{"formula": "Zn5S4Se(11-20) surface", "sg": "R3m, No. 160", "case": "3.9 Å film", "xc": "PW91", "remark": "doubtful: it includes the strain energy of another functional's geometry", "surface energy [J/m2]": 0.38}
{"formula": "TiVSi4", "sg": "F222", "case": "(110) surface, 8.1 Å film", "xc": "PET-OMat-S (machine-learned potential)", "surface energy [J/m2]": 2.33}
{"formula": "zirconium(IV) carbide", "sg": "P6_3/mmc, No. 194", "xc": "PBEsol", "elastic constant C44 [GPa]": 178.3}
{"formula": "AlGa5Se6", "case": "ultrathin sheet", "xc": "PBE", "energy of formation [eV/atom]": -0.62}
{"formula": "HgZn3S4", "sg": "P-4m2, No. 115", "case": "neutral Hg vacancy (V_Hg), under +1.2% of biaxial strain in the (001) plane (on the ordered crystal's own axes), 32-atom cell, from the pure elements", "xc": "PBEsol+D3(BJ)", "remark": "doubtful: it includes the strain energy of another functional's geometry", "defect formation energy [eV]": 2.97}
{"formula": "Ga3YN4", "sg": "P-43m, No. 215", "case": "neutral Ga antisite on the Y site (Ga_Y), 32-atom cell", "xc": "PBE0@PBE", "calculated widest gap near the Fermi level [eV]": 3.161, "calculated gap between filled and empty levels [eV]": 3.161}
{"formula": "ScAl2N3", "sg": "P-3m1, No. 164", "case": "neutral Al antisite on the Sc site (Al_Sc), 36-atom cell, from the pure elements", "xc": "PET-OMat-S (machine-learned potential)", "defect formation energy [eV]": 0.54}
{"formula": "Pb4SnSe5(010) surface", "sg": "R-3m, No. 166", "case": "4.3 Å film", "xc": "LAK", "ionization energy [eV]": 4.68}
{"formula": "Zr2NC(11-20) surface", "sg": "R-3m, No. 166", "case": "4.9 Å film", "xc": "PW91", "calculated band gap [eV]": 0.00}
{"formula": "caesium dihydrogen phosphate", "sg": "P2_1/m, No. 11", "case": "neutral O self-interstitial (O_i), 32-atom cell", "xc": "HSE06", "remark": "doubtful: the cell's symmetry or starting geometry may have kept it from a lower structure", "calculated widest gap near the Fermi level [eV]": 3.286, "calculated gap between filled and empty levels [eV]": 3.286, "largest spin moment on one atom [μB]": 1.392}
{"formula": "rutile germanium(IV) oxide", "xc": "PET-OMAD-S (machine-learned potential)", "volume [Å³/atom]": 9.4, "observed": "volume 9.23 Å³/atom (diffraction)"}
{"formula": "AuCu3O2(0001) surface", "sg": "R-3m, No. 166", "case": "5.8 Å film", "xc": "PBEsol", "surface energy [J/m2]": 0.46}
{"formula": "MoSiC2", "sg": "R3m, No. 160", "case": "neutral Mo self-interstitial (Mo_i), 28-atom cell", "xc": "PBEsol", "largest shift of a host atom [Å]": 1.137}
{"formula": "CdGa2GeN4", "sg": "I-4, No. 82", "case": "In-on-Cd substitution (In_Cd), under +1.5% of biaxial strain in the (001) plane, 1 in 4", "xc": "PBEsol", "lattice constant a [Å]": 4.660, "lattice constant c [Å]": 9.142, "mean distance from the doped site to its 4 nearest neighbours [Å]": 2.158, "change in volume per atom [%]": 0.712}
{"formula": "wurtzite zinc monoxide(10-10) surface", "sg": "P6_3mc, No. 186", "case": "11.4 Å film", "xc": "PBEsol", "surface energy [J/m2]": 1.25}
{"formula": "rhombohedral Bi", "sg": "R-3m", "case": "(11-20) surface, 9.2 Å film", "xc": "PET-OMat-S (machine-learned potential)", "surface energy [J/m2]": 0.33, "observed": "Bi (phase not stated): mean surface energy 0.5 J/m² (513 K)"}